First-principles data

| compound | symmetry | case | measured | theory | result |
|---|---|---|---|---|---|
| Eu4As2O | I4/mmm | - | - | hybrid DFT (HSE06) | theoretical band-gap energy 0.00 eV |
| OsAsTe | P21/c | treated as non-magnetic | OsAsTe (arsenopyrite type, P21/c): density = 10.99 g/cm³ (298 K, X-ray density) | DFT (r2SCAN) | mass per unit volume 10.83 g/cc; cohesive energy E_c 4.55 eV per atom |
| zincblende aluminum arsenide | F-43m | - | formation enthalpy = -28 kcal/mol | r²SCAN+rVV10 | formation energy from the elements -0.61 eV per atom |
| BeMnTiO4 | Imma | - | - | r²SCAN+U | formation energy from the elements -2.65 eV per atom |
| yttrium pentaphosphide | P21/m | - | - | DFT (r2SCAN) | mass per unit volume 3.30 g/cc; cohesive energy E_c 4.16 eV per atom |
| Ti2ZrO6 | P42/mnm | - | - | DFT-PBE | total magnetic moment per atom 0.00 μB per atom |
| cementite (Fe3C) | Pnma | - | density = 7.694 g/cm³ (cementite) | DFT (r2SCAN) | mass per unit volume 8.04 g/cc; cohesive energy E_c 5.19 eV per atom |
| Al2Pa | R-3m | - | - | DFT-PBE | volume per atom 20.2 Å³ per atom |
| UScO4 | I41/amd | - | - | hybrid DFT (HSE06) | theoretical band-gap energy 2.60 eV |
| A15 trivanadium silicide | Pm-3n | treated as non-magnetic | V3Si (Pm-3n): volume = 13.03 Å³/atom (diffraction) | DFT (r2SCAN) | volume per atom 12.8 Å³ per atom |
| RuSi2P4 | P1 | - | - | DFT (r2SCAN) | formation energy from the elements -0.45 eV per atom |
| wurtzite-stannite MnCu2GeS4 | - | - | band gap = 1.9 eV | DFT (r2SCAN) | theoretical smallest direct gap 1.03 eV |
| Be3MgBa2P4 | C222 | - | - | r²SCAN+rVV10 | volume per atom 19.4 Å³ per atom |
| BiSrBa | I4/mmm | - | - | r²SCAN+rVV10 | volume per atom 42.0 Å³ per atom |
| TmRhIn | P-62m | - | volume = 20.44 Å³/atom (diffraction) | DFT-PBE | volume per atom 20.9 Å³ per atom |
| Cs2TeS3 | Cc | - | - | HSEsol | theoretical band-gap energy 3.30 eV |
| Co4Fe2ZrP4 | Amm2 | - | - | DFT (r2SCAN) | volume per atom 11.4 Å³ per atom |
| Pd6Ca2Ge | Fm-3m | - | - | DFT (r2SCAN) | volume per atom 18.0 Å³ per atom |
| sodium tungstate | Fd-3m | - | - | hybrid DFT (HSE06) | theoretical band-gap energy 6.71 eV |
| (10-14)-oriented bismuth chloride oxide surface | R-3m | - | - | r²SCAN+rVV10 | specific surface energy 0.20 J/m^2 |
| Ta2BaNaO6 | Fm-3m | - | - | a learned potential, quasi-harmonic to first order, on a structure that the potential relaxed and DFT didn't | direction-averaged linear CTE at 300 K (MLIP) 5.0 10⁻⁶/K; mean linear thermal expansion coefficient from 300 to 1000 K predicted by a machine-learning potential 6.0 10⁻⁶/K; Grüneisen parameter γ at 300 K (MLIP) 1.18; thermal pressure coefficient at 300 K from a machine-learning potential 3.05 MPa/K; MLIP-predicted coefficient of thermal expansion α_a at 300 K 5.0 10⁻⁶/K; MLIP-predicted axial thermal expansion coefficient α_b at 300 K 5.0 10⁻⁶/K |
| PtOsYbB2 | C2/c | - | - | DFT (r2SCAN) | G 52 GPa; Young's modulus 142 GPa |
| Co3W2Nb2 | P6/mmm | - | - | DFT (r2SCAN) | mass per unit volume 12.23 g/cc; cohesive energy E_c 6.14 eV per atom; density of states at the Fermi level 0.712 per eV per atom |
| Mn5Cl8 | P-3m1 | - | - | r²SCAN+U+rVV10 | volume per atom 22.8 Å³ per atom |
| CeB3C | P4/mbm | - | - | DFT-PBE | bulk modulus 208 GPa |
| iron monoantimonide | Cmcm | - | - | DFT (r2SCAN) | total magnetic moment per atom 0.00 μB per atom |
| indium monoselenide | I-4 | - | InSe (phase not stated): band gap = 1.32 eV (0 K) | hybrid DFT (HSE06) | theoretical band-gap energy 1.51 eV |
| SmKTe2 | Fd-3m | treated as non-magnetic | - | DFT-PBE | volume per atom 36.9 Å³ per atom |
| Nb2ZrEu2O10 | C2/c | - | - | DFT (r2SCAN) | mass per unit volume 6.57 g/cc; decomposition energy (negative if stable) 26 meV/atom; cohesive energy E_c 6.67 eV per atom |
| CsSrI3 | Cmcm | - | - | DFT-PBE | formation energy from the elements -1.68 eV per atom |
| Zn6Ag2Pt9Ba2 | R-3m | - | - | DFT (r2SCAN) | formation energy from the elements -0.60 eV per atom |
| half-Heusler BiPtSc | - | - | - | r²SCAN+D4 | total magnetic moment per atom 0.00 μB per atom |